Compound & Space group & Functional & Remark & Bulk modulus [GPa] & lab value \\
\hline
Cd$_{2}$Ni$_{5}$Zn$_{5}$ & P-3m1, No. 164 & MACE-MPA-0 (machine-learned potential) & - & 99 & - \\
BaSr3 & Fm-3m & PET-OMAD-S (machine-learned potential) & - & 10 & - \\
I$_{8}$Mg$_{3}$Zn & P-3m1, No. 164 & PET-MAD-S 1.6+D3(BJ) (machine-learned potential) & - & 18 & - \\
GaInSSe & P6$_{3}$mc, No. 186 & DFT (LDA) & - & 33 & - \\
Ru2PAs & Pmc21 & MACE-MPA-0 (machine-learned potential) & - & 164 & - \\
L12 PtAu3 & Pm-3m & EAM (force field) & - & 141 & - \\
CdMg$_{4}$O$_{5}$ & Cm, No. 8 & SevenNet-0 (machine-learned potential) & - & 108 & - \\
N$_{2}$ScTi & P3m1, No. 156 & PET-OMAD-S (machine-learned potential) & - & 232 & - \\
Ir$_{6}$Pt & Immm, No. 71 & SevenNet-l3i5 (machine-learned potential) & - & 331 & - \\
Mn4Fe8Co3Ni & I4mm & MEAM (force field) & doubtful: it relaxed to a cell whose proportions differ from the given one's by over 8% & 173 & - \\
HgN$_{2}$Ti & P3m1, No. 156 & DFT-PBE & - & 125 & - \\
Pt & - & PET-MAD-S 1.6 (machine-learned potential) & - & 215 & bulk modulus = 278 GPa \\
AlAs$_{2}$In$_{3}$PSb & Amm2, No. 38 & PET-OMat-S (machine-learned potential) & - & 55 & - \\
Li$_{2}$RuSb$_{2}$ & Cmcm, No. 63 & PET-OMAD-S (machine-learned potential) & - & 44 & - \\
CoNiO$_{6}$Ti$_{2}$ & R3, No. 146 & rigid-ion Morse (force field) & not the ground state & 165 & - \\
TaNbP2 & Pc & PET-MAD-S 1.6 (machine-learned potential) & - & 170 & - \\
InN$_{4}$Sc$_{2}$Y & I-4m2, No. 119 & PET-OMAD-S (machine-learned potential) & - & 180 & - \\
Ge$_{3}$Si$_{2}$Sn & P3m1, No. 156 & GFN1-xTB (tight binding) & - & 69 & - \\
CdHg$_{2}$Te$_{4}$Zn & I-42m, No. 121 & Stillinger-Weber (force field) & - & 45 & - \\
GeHfN$_{8}$Si$_{2}$Sn$_{2}$ & Pm, No. 6 & PET-OMat-S (machine-learned potential) & - & 157 & - \\
BrINbO & C2, No. 5 & MACE-MPA-0+D3(BJ) (machine-learned potential) & - & 32 & - \\
Mg$_{3}$O$_{5}$Zn$_{2}$ & C2/m, No. 12 & DFT-PBE & - & 157 & - \\
Cd3MgZn4S5Se3 & Cm & PET-MAD-S 1.6 (machine-learned potential) & - & 61 & - \\
Cd$_{2}$O$_{8}$Sn$_{3}$ & C2/m, No. 12 & DFT-PBE & - & 103 & - \\
NbO$_{8}$Ti$_{2}$V & C222, No. 21 & PET-OMat-S (machine-learned potential) & - & 170 & - \\
Ag$_{3}$Al$_{4}$Ni & R-3m, No. 166 & DFT-PBE & - & 103 & - \\
Pd & - & DFT-PBEsol & - & 205 & bulk modulus = 180.8 GPa (300 K) \\
BeCd$_{2}$SSe$_{2}$ & Imm2, No. 44 & PET-OMat-S (machine-learned potential) & - & 54 & - \\
BaCdO$_{2}$ & P4/mmm, No. 123 & PBE+D3(BJ) & - & 84 & - \\
Al$_{5}$Au$_{2}$Cu$_{3}$ & C2/m, No. 12 & EAM (force field) & doubtful: it relaxed to a cell whose proportions differ from the given one's by over 8% & 95 & - \\
GaIn$_{3}$Sb$_{4}$ & P-43m, No. 215 & PET-MAD-S 1.6+D3(BJ) (machine-learned potential) & - & 45 & - \\
Pd5Pt3 & I4/mmm & EAM (force field) & - & 256 & - \\